| Formula | Symmetry | Case | Method | Remark | Result | lab value |
|---|---|---|---|---|---|---|
| Co2NiSn | P4/mmm | - | HSE06 | - | lowest optical phonon at the zone centre (negative if imaginary) 127.5 cm⁻¹ | - |
| Rb2KNaCu2As2 | Pm | - | HSE06 | - | formation energy -0.39 eV per atom | - |
| ScTiPbN | P-3m1 | P-3m1 chemical order, 0% hetero-pairs | r2SCAN | - | computed band gap 0.00 eV | - |
| RhLi7 | Fm-3m | +3.38% shear strain between [001] and [110] | HSE12s | - | density of states within about 0.2 eV of the Fermi level 0.343 states/eV per atom | - |
| moganite (SiO2) | C2/c | +1.6% (010) biaxial strain | r2SCAN | - | computed smallest direct gap 6.640 eV | unstrained SiO2 (P42/mnm): optical gap 8.75 eV (single crystal, 290 K, optical absorption threshold) |
| WNb3S7Te | Pm | at 3 GPa | r2SCAN+rVV10 | - | longest distance from S to its first shell of neighbours 2.483 Å; change in volume -5.556 % | - |
| Ga5Al3TeSe7 | P3m1 | -0.75% (0001) biaxial strain | PET-OMat-S+D3(BJ) (machine-learned potential) | - | volume 24.9 Å³ per atom | - |
| NbS | I41md | - | r2SCAN | - | density of states within about 0.2 eV of the Fermi level 0.545 states/eV per atom; mean Fermi velocity 4.727 10⁵ m/s; shear modulus (Hill average) 102.0 GPa; Young's modulus (Hill average) 259.5 GPa; elastic constant C11 332.1 GPa; elastic constant C12 135.4 GPa | - |
| C14H8Se2 | Pbca | at 1 GPa | N12 | - | hole mass (harmonic mean over directions) 1.488 m_e | - |
| Ta2NbVC3 | Cm | - | PBEsol | - | reflectance at 589 nm 53.25 %; refractive index at 589 nm 3.828; extinction coefficient at 589 nm 3.073; refractive index at 193 nm 2.041; extinction coefficient at 193 nm 2.339 | - |
| La2TaNbO8 | C2 | - | PBEsol | - | formation energy -3.27 eV per atom | - |
| Na2InBiI6 | R3 | -1% biaxial strain in the (0001) plane | HSE06 | - | lattice constant a 8.036 Å; lattice constant c 22.71 Å; density 4.437 g/cm³; mean distance to the nearest neighbour 3.147 Å; shortest distance from In to its first shell of neighbours 3.402 Å; longest distance from In to its first shell of neighbours 3.492 Å | - |
| Zn2InSb2 | I4/mmm | - | WC | - | density of states within about 0.2 eV of the Fermi level 0.347 states/eV per atom | - |
| TiNiAl4 | I2_12_12_1 | - | HSE12 | doubtful: it includes the strain energy of another functional's geometry | energy relative to the F222 order -67.76 meV/atom | - |
| monoclinic Ag2CO3 | - | +1% axial strain in the [001] direction | PBEsol | doubtful: it relaxed to a cell whose proportions differ from the given one's by over 8% | hole mass (harmonic mean over directions) 1.064 m_e; energy relative to the unstrained cell 0.094 meV/atom; uniaxial stress, positive in tension 0.340 GPa | - |
| In3Ga4AlAs8 | Pm | -1% (010) biaxial strain | CAM-B3LYP | - | computed smallest direct gap 3.119 eV | - |